According to r²SCAN+U, CeWO4Cl in Pc has a formation energy of -2.82 eV/atom.
According to HSE06+D3, Heusler Ni2TiIn has a formation energy of -0.45 eV/atom. As measured, Ni2TiIn (Fm-3m) has a formation enthalpy of -0.2954 eV/atom (298 K, direct reaction calorimetry).
According to DFT-HSE06, cubic GaV4Se8 has a formation energy of -1.04 eV/atom.
At the LAK level, Tb4GaSbS9 in #41 shows a formation energy of -1.79 eV/atom.
At the vdW-DF-cx level, rutile MgF2 in #136 shows a formation energy of -3.62 eV/atom. As measured, it has a formation enthalpy of -1124.2 kJ/mol (298 K).
At the RPBE level, antiperovskite Fe4N shows a formation energy of 0.02 eV/atom. In experiments on it, the formation enthalpy is -2.5 kcal/mol (298 K).
According to revTPSS, Na2MoO4 in Fd-3m has a formation energy of -2.01 eV/atom. As measured, it has a formation enthalpy of -2.1737 eV/atom (298 K).
According to OFR2, ZrPt in Cmcm has a formation energy of -1.19 eV/atom. Measurements on ZrPt (Cmcm) find a formation enthalpy of -190 kJ/mol.